First-principles data

A two-dimensional structure of Ga₄Al₂Se₅S was studied in SCAN (remark: doubtful), where its electron affinity χ equals 3.62 eV.
the Pb₃Ge₂Si(112̄0) surface [P3m1] (4.5 Å film) was studied in PBE, where its electron affinity χ equals 4.06 eV.
Within PBE, the Sn₂ZnO₅(001) surface [Cmcm] (15.6 Å film) is found to have an electron affinity χ of 5.78 eV.
As measured, InSe (layered, R3m) has an electron affinity of 4.45 eV (few layers). Within HSE06@PBE, a two-dimensional structure of beta-InSe (3 layers) is found to have an electron affinity χ of 4.41 eV.
Within HSE06, the ordered Mg₀.₇₅Zn₀.₂₅O(010) surface [C2/m] (4.5 Å film) is found to have an electron affinity χ of 3.13 eV.
A two-dimensional structure of ordered GaS₀.₅Se₀.₅ was studied in PBE (remark: doubtful), where its electron affinity χ equals 4.17 eV.
Within PBEsol, the 4H-Ge(101̄0) surface (13.9 Å film, hydrogen-capped) is found to have an electron affinity χ of 3.75 eV.
A two-dimensional structure of WSeTe [P6₃mc] (1 layer) was studied in PBE+rVV10L (remark: doubtful), where its electron affinity χ equals 3.88 eV.